Simulation summary

Experimentally, Ca (Fm-3m) at ambient pressure has a volume of 43.93 Å³/atom (298 K, diffraction). With LDA, we obtain for α-calcium metal (at 2 GPa) a volume of 34.5 Å³ per atom. Calculations on CoAl₇ [P2/m] (-1.5% biaxial strain in the (001) plane) with EAM (force field) yield a volume of 15.8 Å³ per atom. With PET-OMAD-S (machine-learned potential), we obtain for V₂NPO [P2/m] a volume of 14.3 Å³ per atom. Calculations on CoNi₃Si₄ [R3] (-3% biaxial strain in the (0001) plane) with PET-OMAD-S (machine-learned potential) yield a volume of 10.6 Å³ per atom.